{"compound": "Li3PTeSe3", "space_group": "Cm", "method": "DFT-PBEsol", "computed minimum vertical band gap [eV]": 1.759}
{"compound": "aluminum arsenate", "space_group": "I41md", "method": "DFT-PBEsol", "vt (polycrystal) [km/s]": 5.195, "Debye temperature derived from elastic moduli [K]": 819.1}
{"compound": "Ni-Ag-Cu compound NiAgCu2", "space_group": "P4mm", "method": "DFT-PBEsol", "density of electronic states g(E) within roughly 0.2 eV on either side of the Fermi level [states/eV per atom]": 0.537, "average vF [10⁵ m/s]": 5.017, "Hill-averaged shear modulus GH [GPa]": 46.17, "VRH Young's modulus [GPa]": 126.6, "single-crystal elastic constant C11 [GPa]": 224.7, "single-crystal elastic constant C12 [GPa]": 110.6}
{"compound": "ordered Cd0.75Hg0.25S", "space_group": "R3m", "method": "Stillinger-Weber (force field)", "softest optical mode frequency at q = 0 (negative if unstable) [1/cm]": 51.30}
{"compound": "LiBaN", "space_group": "P42/mmc", "method": "DFT-PBEsol", "K0 [GPa]": 48}
{"compound": "cesium aluminum telluride (CsAlTe2)", "space_group": "Ama2", "method": "DFT-PBEsol", "electron effective mass [m_0]": 0.62}
{"compound": "Cu2ZnSiS4", "space_group": "Pc", "system": "+1.5% biaxial strain in the (001) plane, other dimensions held", "measured": "unstrained Cu2ZnSiS4 (orthorhombic, wurtzite-derived, Pmn21): band gap = 2.94 eV", "method": "r2SCAN+D4", "computed electronic band gap [eV]": 2.03}
{"compound": "HgIn4As4Se", "space_group": "R3m", "method": "PET-MAD-S 1.6 (machine-learned potential)", "remark": "without LO-TO splitting", "highest optical phonon frequency at Γ [1/cm]": 225}
{"compound": "WReSe3Te", "space_group": "P3m1", "method": "r2SCAN+rVV10", "remark": "doubtful: it includes the strain energy of another functional's geometry", "E_f [eV/atom]": -0.27}
{"compound": "ZrSe2", "space_group": "P21/m", "method": "PET-OMAD-S (machine-learned potential)", "K0 [GPa]": 69}
{"compound": "Rh-Cu compound RhCu3", "space_group": "I4/mmm", "method": "DFT (LDA)", "computed electronic band gap [eV]": 0.00}
{"compound": "scandium indium aluminum nitride (Sc2InAlN4)", "space_group": "C2/m", "method": "BEEF-vdW", "K0 [GPa]": 188}
{"compound": "InAlTe2", "space_group": "R-3m", "method": "DFT (LDA)", "ρ0λ within the basal plane [10⁻¹⁶ Ω m²]": 34.95, "ρ0 × λ (∥ c) [10⁻¹⁶ Ω m²]": 23.67}
{"compound": "ordered In0.4Al0.6P", "space_group": "I-4m2", "method": "DFT-r2SCAN", "softest optical mode frequency at q = 0 (negative if unstable) [1/cm]": 61.11}
{"compound": "La-Ti-Pd-Rh compound LaTi2PdRh", "space_group": "I4mm", "method": "DFT-r2SCAN", "softest optical mode frequency at q = 0 (negative if unstable) [1/cm]": 100.9}
{"compound": "Ag-Zn-Ga compound AgZn2Ga", "space_group": "R3m", "system": "+2.25% shear strain between [1-100] and [11-20]", "method": "r2SCAN+rVV10", "density of electronic states g(E) within roughly 0.2 eV on either side of the Fermi level [states/eV per atom]": 0.263, "average vF [10⁵ m/s]": 10.35}
{"compound": "Dy2CN2O2", "space_group": "P-3m1", "method": "DFT-r2SCAN", "density of electronic states g(E) within roughly 0.2 eV on either side of the Fermi level [states/eV per atom]": 1.467, "spin polarization near the Fermi level [%]": -100, "largest local magnetic moment (spin contribution) [μB]": 4.830}
{"compound": "YFI2", "space_group": "P63/mmc", "system": "+3% biaxial strain in the (11-20) plane", "method": "HSE06+D3", "remark": "without LO-TO splitting", "highest optical phonon frequency at Γ [1/cm]": 298}
{"compound": "vacancy-ordered double perovskite Rb2WCl6", "space_group": "Fm-3m", "measured": "volume = 27.42 Å³/atom (293 K, diffraction)", "method": "TM", "cell volume per atom [Å^3/atom]": 26.1}
{"compound": "cesium rubidium lithium telluride (CsRbLi2Te2)", "space_group": "P4mm", "method": "HSEsol", "computed minimum vertical band gap [eV]": 3.095}
{"compound": "MgSnSi2Sb4", "space_group": "I-4", "method": "DFT-HSE06", "computed electronic band gap [eV]": 0.00}
{"compound": "InGeCrF6", "space_group": "P3", "system": "+1.5% uniaxial strain along [11-20]", "method": "TASK", "largest local magnetic moment (spin contribution) [μB]": 3.061}
{"compound": "In2GaAs2Sb", "space_group": "Cm", "method": "DFT-PBEsol", "K0 [GPa]": 54}
{"compound": "zinc selenide", "measured": "electron mobility = 530 cm²/(V s) (zincblende, 298 K), hole mobility = 28 cm²/(V s) (300 K, undoped)", "method": "PBEsol on HSE06 bands + SOC", "μn (directional avg., T = 300 K) [cm²/Vs]": 737.4, "hole mobility μh at 300 K (averaged over directions) [cm²/Vs]": 68.75}
{"compound": "ordered K0.5Na0.5C", "space_group": "Pmmn", "method": "DFT-r2SCAN", "E_f [eV/atom]": 0.05}
{"compound": "Zr-Sn compound Zr5Sn", "space_group": "Cmmm", "method": "DFT (LDA)", "remark": "doubtful: it includes the strain energy of another functional's geometry", "E_f [eV/atom]": -0.25}
{"compound": "Y-Cu-Al compound Y2CuAl", "space_group": "P4/mmm", "method": "PET-OMAD-S (machine-learned potential)", "softest optical mode frequency at q = 0 (negative if unstable) [1/cm]": 107.9}
{"compound": "cadmium mercury manganese telluride (CdHgMn2Te4)", "space_group": "P3m1", "method": "PET-OMat-S (machine-learned potential)", "remark": "not the ground state; without LO-TO splitting", "highest optical phonon frequency at Γ [1/cm]": 177}
{"compound": "SrBiBS4", "space_group": "C2/m", "method": "rev-vdW-DF2", "E_f [eV/atom]": -1.06}
{"compound": "CsClF6", "space_group": "R-3", "method": "vdW-DF3-opt1", "cell volume per atom [Å^3/atom]": 16.4}
{"compound": "Zr3Se4Te2", "space_group": "P3m1", "method": "r2SCAN+D3(BJ)", "mass per unit volume [g/cm^3]": 5.713, "avg. NN distance rNN [Å]": 2.735, "cell length a [Å]": 3.846, "cell parameter along the c axis [Å]": 19.17, "average distance from the Zr site to its 6 nearest neighbors [Å]": 2.761}
{"compound": "MgAg2SiTe4", "space_group": "I-42m", "system": "-3% biaxial strain in the (100) plane", "method": "MACE-MPA-0 (machine-learned potential)", "remark": "without LO-TO splitting", "highest optical phonon frequency at Γ [1/cm]": 320}